Calculated properties

1. TaMo5 (Cmmm, No. 65), +2% equibiaxial strain in (001), other strain components zero: hybrid DFT (HSE06) (remark: without LO-TO splitting) top optical phonon 275 cm-1
2. MgHg6Se5Te2 (R3m, No. 160), -1.6% biaxial strain parallel to (0001): DFT (PBEsol) (remark: without LO-TO splitting) top optical phonon 306 cm-1
3. NaLa2AgTe4 (P2/m, No. 10): MACE-MPA-0 (machine-learned potential) (remark: without LO-TO splitting) top optical phonon 157 cm-1
4. GeSn3 (I-42d): DFT (r2SCAN) (remark: without LO-TO splitting) top optical phonon 226 cm-1
5. lithium metatitanate (Cmmm, No. 65), same cell size and shape as Li2ZrO3: hybrid DFT (HSE06) (remark: without LO-TO splitting) top optical phonon 617 cm-1
6. KRb3Ag4Se4 (I4mm, No. 107), sheared by +1.8% between the [001] and [110] axes: DFT (r2SCAN) (remark: without LO-TO splitting) top optical phonon 141 cm-1
7. InGaAl2N4 (I-42m, No. 121), +2.4% biaxial strain parallel to (001): DFT (PBEsol) (remark: without LO-TO splitting) top optical phonon 645 cm-1
8. LaScNi2 (Amm2, No. 38): MACE-MPA-0 (machine-learned potential) (remark: without LO-TO splitting) top optical phonon 174 cm-1
9. Mg2CuAu4 (I4/mmm, No. 139): hybrid DFT (HSE06) (remark: without LO-TO splitting) top optical phonon 268 cm-1
10. tungsten digermanide (I4/mmm, No. 139), uniaxial strain ∥ [110]: +1%: optB88-vdW (remark: without LO-TO splitting) top optical phonon 250 cm-1
11. Cs2CaCd2S4 (C2/m, No. 12): DFT (r2SCAN) (remark: without LO-TO splitting) top optical phonon 295 cm-1
12. Be2Zn3Se4Te (R3m, No. 160), -1% biaxial strain parallel to (11-20): SevenNet-0+D3(BJ) (machine-learned potential) (remark: without LO-TO splitting) top optical phonon 533 cm-1
13. L12 ZrRh3: HSE03 (remark: without LO-TO splitting) top optical phonon 218 cm-1
14. ordered Sc0.25Al0.75N (R3m, No. 160), +0.75% biaxial strain parallel to (0001): DFT (r2SCAN) (remark: without LO-TO splitting) top optical phonon 825 cm-1
15. magnesium metasilicate (Ibam, No. 72): DFT (PBEsol) (remark: without LO-TO splitting) top optical phonon 1092 cm-1; vs experiment: MgSiO3 (R-3): highest zone-centre phonon = 802 cm⁻¹ (powder, 293 K, Raman spectroscopy)
16. Ta5Mo3 (P4/mmm): MACE-MPA-0 (machine-learned potential) (remark: without LO-TO splitting) top optical phonon 219 cm-1
17. Na4H2O2BrCl (Pm, No. 6), uniaxial strain ∥ [010]: -1%: PET-OMat-S (machine-learned potential) (remark: without LO-TO splitting) top optical phonon 3682 cm-1
18. AlTe (Fm-3m), +1.5% uniaxial strain along [001], other dimensions held: vdW-DF-C09 (remark: without LO-TO splitting) top optical phonon 151 cm-1
19. In2Al2N3As (Cm, No. 8), same cell size and shape as In2Al2N3P: DFT (r2SCAN) (remark: without LO-TO splitting) top optical phonon 695 cm-1
20. CrCo3 (Pm-3m): DFT (PBEsol) (remark: without LO-TO splitting) top optical phonon 269 cm-1
21. Al2NP (Pmc21, No. 26): DFT (r2SCAN) (remark: without LO-TO splitting) top optical phonon 673 cm-1
22. Pd4AuCu (P4/mmm, No. 123): EAM (force field) (remark: without LO-TO splitting) top optical phonon 219 cm-1
23. HfPt2 (I4/mmm, No. 139): HSEsol (remark: without LO-TO splitting) top optical phonon 161 cm-1
24. Si3Te4 (R-3m, No. 166): r2SCAN+rVV10 (remark: without LO-TO splitting) top optical phonon 324 cm-1
25. Hf3Zn2In (P4/mmm, No. 123), uniaxial strain ∥ [001]: +1%, transverse dimensions constant: DFT (PBEsol) (remark: without LO-TO splitting) top optical phonon 185 cm-1
26. Cs2NaGaH6 (Fm-3m), on the lattice of Cs2NaInH6: DFT-LDA (remark: without LO-TO splitting) top optical phonon 1331 cm-1
27. PtNiSi4 (R-3m, No. 166): DFT (PBEsol) (remark: without LO-TO splitting) top optical phonon 369 cm-1
28. GeBi4Te7 (P-3m1, No. 164), -2% biaxial strain parallel to (0001): rVV10 (remark: without LO-TO splitting) top optical phonon 145 cm-1
29. AgAlSiO4 (I-4, No. 82): PET-OMAD-S (machine-learned potential) (remark: without LO-TO splitting) top optical phonon 928 cm-1
30. BaCaGa4O8 (Imm2), at 15 GPa: DFT (PBEsol) (remark: without LO-TO splitting) top optical phonon 812 cm-1
31. CsRbAuBr (F-43m, No. 216): PET-MAD-S 1.6+D3(BJ) (machine-learned potential) (remark: without LO-TO splitting) top optical phonon 79 cm-1
32. CsNaLiTaS4 (I-4, No. 82), under 2 GPa: DFT (r2SCAN) (remark: without LO-TO splitting) top optical phonon 444 cm-1